First-principles data

formula; space group; case; experiment; theory; result
Sc3AsSe; P2_1/m; -; -; PET-MAD-S 1.6 (machine-learned potential); V/N 22 A^3/atom
BaRh2Zn2; I4/mmm; (100) surface, 9.0 Å film; -; HISS; electronic DOS in a window of about ±0.2 eV centered on the Fermi energy 0.313 states/eV per atom
Nb; Fd-3m; -; Nb (Im-3m): volume = 17.98 Å³/atom (diffraction); DFT-LDA; V/N 18 A^3/atom
RuNiCu; P3m1; Ir-on-Ru substitution, 1 in 9; -; r2SCAN+SOC; electronic DOS in a window of about ±0.4 eV centered on the Fermi energy 1.125 states/eV per atom
YRuCu; C2/m; Ca substituting for Y, 1 in 12; -; HSE06 hybrid DFT; electronic DOS in a window of about ±0.4 eV centered on the Fermi energy 0.433 states/eV per atom
BaSrRh6Zn4; P6/mmm; -; -; BEEF-vdW; "electronic DOS in a window of about ±0.4 eV centered on the Fermi energy 1.170 states/eV per atom; maximum zone-centre vibrational frequency of the computational cell 263.3 cm⁻¹; mixing energy relative to SrRh3Zn2 and BaRh3Zn2 in the P6/mmm structure 3.120 meV/atom"
TiIrCuAl; F-43m; Ni-on-Ir substitution, 1 in 8; -; vdW-DF3-opt1; electronic DOS in a window of about ±0.4 eV centered on the Fermi energy 0.622 states/eV per atom
WIr8; I4/mmm; Ag-on-Ir substitution (next to 11 Ir and 1 W), 1 in 24; -; HSE06 hybrid DFT; electronic DOS in a window of about ±0.4 eV centered on the Fermi energy 0.553 states/eV per atom